[r2SCAN meta-GGA] vanadium(III) nitride in P63mc: bulk modulus = 246 GPa; vs observed: VN (Fm-3m): bulk modulus = 267.7 GPa (film, from elastic constants measured by line-focus acoustic microscopy)
[GFN1-xTB (tight binding)] bct C in I4/mmm: bulk modulus = 493 GPa; vs observed: C (diamond, Fd-3m): bulk modulus = 442 GPa (ultrasonic measurement)
[DFT (PBEsol)] GeSn2N4 in R3m: bulk modulus = 188 GPa
[DFT-LDA] TiGe in F-43m, same cell size and shape as SnGe: bulk modulus = 34 GPa
[DFT-LDA] Al3As2Sb in P3m1: bulk modulus = 67 GPa
[PET-OMat-S (machine-learned potential)] LiBeP in P4/nmm: bulk modulus = 59 GPa
[optB88-vdW] indium(II) telluride in R3m: bulk modulus = 21 GPa; vs observed: InTe (I4/mcm): bulk modulus = 28.7 GPa (high-pressure diffraction)
[PET-OMAD-S (machine-learned potential)] vanadium hemicarbide in P-3m1: bulk modulus = 218 GPa
[PET-MAD-S 1.6+D3(BJ) (machine-learned potential)] TaNbN2 in Imm2: bulk modulus = 299 GPa
[PET-MAD-S 1.6 (machine-learned potential)] SrBi3 in Pm-3m: bulk modulus = 46 GPa
[SevenNet-l3i5 (machine-learned potential)] V2W3C2N3 in Pm: bulk modulus = 362 GPa
[DFT (PBEsol)] GaAlSb2 in P3m1: bulk modulus = 53 GPa
[PBEsol+D3] Zn2SeTe in P3m1: bulk modulus = 61 GPa
[PET-OMat-S (machine-learned potential)] In2Pb in Fd-3m: bulk modulus = 33 GPa
[rVV10] tungsten(IV) oxide in P63/mmc: bulk modulus = 112 GPa
[MACE-MPA-0 (machine-learned potential)] TaNb7P8 in Fmm2: bulk modulus = 197 GPa
[DFT (PBE)] wurtzite InAs in P63mc: bulk modulus = 48 GPa; vs observed: InAs (zincblende, F-43m): bulk modulus = 60 GPa
[DFT (PBE)] LiMgPdCd in F-43m: bulk modulus = 66 GPa
[MACE-MPA-0 (machine-learned potential)] SrSc2ZrO6 in Pmc21: bulk modulus = 156 GPa
[DFT (PBE)] TaCo3 in Pm-3m, same cell size and shape as TaRu3: bulk modulus = 80 GPa
[PET-OMAD-S (machine-learned potential)] Hf3Ti5N8 in Pmmm: bulk modulus = 260 GPa
[DFT (PBEsol)] RbLiTaNbO6 in R3, same cell size and shape as KLiTaNbO6: bulk modulus = 74 GPa
[DFT (PBEsol)] gallium monophosphide in R-3m: bulk modulus = 78 GPa; vs observed: GaP (F-43m): bulk modulus = 89.3 GPa
[PET-OMat-S (machine-learned potential)] CdHgSe2 in R3m: bulk modulus = 43 GPa